LAK gives ordered Hf₀.₅Ti₀.₅N (space group P-6m2, hexagonal) a N(E) within ~0.2 eV of E_F of 0.264 states/eV per atom.

SevenNet-l3i5 (machine-learned potential) predicts that Al1 As1 Bi1 In1 (space group R3m, rhombohedral) has an elastic stiffness constant C44 of 12.57 GPa, a ν_H of 0.340, a longitudinal wave velocity of the polycrystalline aggregate of 3.295 km/s, a shear sound speed (polycrystalline) of 1.623 km/s and a Debye temperature derived from elastic moduli of 171.1 K.

MACE-MPA-0 (machine-learned potential) gives La1 O8 Ta2 Y1 (space group C2, monoclinic) a Hill shear modulus of 61.18 GPa and a Hill-averaged Young's modulus of 159.9 GPa.

PW91 predicts that γ-Si₃N₄ (space group Fd-3m, cubic) has an average volume per atom of 9 Å^3/atom. As measured, Si3N4 (P63/m) has a volume of 10.39 Å³/atom (150 K, diffraction).